First-principles data

PBEsol gives Ba₃GeO in Pm3̄m, cubic a mean atomic volume of 29.9 Å3/atom.

Experimentally, unstrained Cu2ZnSnS4 (I-4) has a volume of 20.02 Å³/atom (293 K, diffraction). HISS gives Cu2ZnSnS4 in I-4 (+3.6% biaxial strain in the (001) plane) a mean atomic volume of 20.5 Å3/atom.

PBEsol predicts that AgInSe2 in R-3m (-0.75% biaxial strain in the (11-20) plane) has a DOS near EF (about ±0.2 eV) of 0.368 states/eV per atom, an average band velocity magnitude at EF of 4.738 10⁵ m/s, a strain energy of 0.767 meV/atom and a mean biaxial stress (tension positive) of -0.811 GPa.

r2SCAN predicts that Si₄GeSn₃ in P2, monoclinic (+1.2% uniaxial strain along [001]) has a length of lattice vector a of 5.846 angstrom, a b of 5.903 angstrom, a c-axis length of 5.949 angstrom, a theoretical density of 4.377 g/cm^3, a mean nearest-neighbour distance of 2.493 angstrom and a minimum first-shell distance around Sn of 2.585 angstrom.

MACE-MPA-0 (machine-learned potential) gives FeB-type HfSi in Pnma (remark: without LO-TO splitting) a highest-frequency Γ mode without LO–TO splitting of 358 cm⁻¹.

HSE06 predicts that BeZn4S3Te2 in R3m (+2% biaxial strain in the (10-10) plane, other dimensions held) has a calculated smallest valence-to-conduction band gap at the same k-point of 1.210 eV, a strain energy of 7.932 meV/atom and a mean biaxial stress (tension positive) of 2.718 GPa.

OFR2 predicts that TiCa₂GeO₆ in Fm3̄m, cubic has a formation energy from the elements of -2.79 eV per atom.

PBEsol predicts that TiY₃N₄ in Cmmm, orthorhombic has a mean atomic volume of 12.9 Å3/atom.